* β-gallium nitride: PET-OMat-S (machine-learned potential) volume 11.8 Å³ per atom [measured: GaN (P63mc): volume = 11.52 Å³/atom (diffraction)]
* Bi2Sn2InTl (Pm), superlattice period 1 + 1: DFT (LDA) volume 28.1 Å³ per atom
* Ni3Sr (R-3m): DFT-PBEsol volume 17.6 Å³ per atom
* Sn2Ta2La (I4/mmm): DFT (r2SCAN) volume 24.1 Å³ per atom
* HgBeGe2As4 (I-4): DFT-PBEsol volume 22.3 Å³ per atom
* Ni2ZrHfSi2Ge2 (Pmm2), superlattice period 1 + 1: HSE12 volume 15.4 Å³ per atom
* B1 scandium nitride: WC volume 11.2 Å³ per atom [measured: volume = 11.39 Å³/atom (diffraction)]
* BaSrCaMg (Pm), 2 + 2 superlattice: DFT-PBEsol volume 42.7 Å³ per atom
* AuPd3NiFe (Pmmm), superlattice period 1 + 1: PET-OMat-S (machine-learned potential) volume 14.6 Å³ per atom
* Zn4CuCaBaGe3 (P-4m2), superlattice period 2 + 2: hybrid DFT (HSE06) volume 20.2 Å³ per atom
* MgCu2SnS4 (P-42m): DFT (LDA) volume 19.6 Å³ per atom
* SnMgSbAs (Cc): hybrid DFT (HSE06) volume 30.9 Å³ per atom
* AlCuNiZr (P-3m1): PET-OMat-S (machine-learned potential) volume 15.1 Å³ per atom
* BiAg (Pmma): BLYP volume 27.1 Å³ per atom
* Pt2CoFe (Pmm2): EAM (force field) volume 12.9 Å³ per atom
* NiAgIn4 (P4/nbm), 1 + 1 superlattice: AM05 volume 19.8 Å³ per atom
* Ir5Pd5Ta2 (P2/c), superlattice period 2 + 2: hybrid DFT (HSE06) volume 14.8 Å³ per atom
* WHfSi (Pnma): AM05 volume 16.1 Å³ per atom
* Sn4Ga2ZrHf (Cmme), superlattice period 2 + 2: PET-OMAD-S (machine-learned potential) volume 20.8 Å³ per atom
* BaPtGaSnGe (Amm2), 2 + 2 superlattice: MACE-MPA-0 (machine-learned potential) volume 24.1 Å³ per atom
* SnHgSr2 (P4/mmm): DFT (r2SCAN) volume 32.5 Å³ per atom
* AlAgCl3I (P1): DFT (r2SCAN) volume 31.9 Å³ per atom
* Rh6FeIr (P-6m2), 1 + 1 superlattice: MACE-MPA-0 (machine-learned potential) volume 14.0 Å³ per atom
* ordered KBr0.5Cl0.5 (P4/mmm), superlattice period 1 + 1: AM05 volume 34.7 Å³ per atom
* Ru3AsP (P-3m1), superlattice period 2 + 2: hybrid DFT (HSE06) volume 14.2 Å³ per atom
* Nb2Ta2C3 (R-3m), superlattice period 2 + 2: DFT (r2SCAN) volume 12.4 Å³ per atom
* GaAlCuAgSe2Te2 (P2), superlattice period 2 + 2: DFT-PBEsol volume 25.5 Å³ per atom
* Al2Zn2Y (P4/nmm): DFT-PBEsol volume 17.9 Å³ per atom
* RuGe (Pm-3m): hybrid DFT (HSE06) volume 13.5 Å³ per atom
* PbSnZr6 (P-3m1), superlattice period 2 + 2: DFT-PBEsol volume 21.8 Å³ per atom
* CsAuTe (Cmcm): hybrid DFT (HSE06) volume 44.8 Å³ per atom [measured: CsAuTe (Pmma): volume = 39.55 Å³/atom (diffraction)]
* Pt2NbTiSi2 (Pmc21), superlattice period 1 + 1: PET-OMat-S (machine-learned potential) volume 15.2 Å³ per atom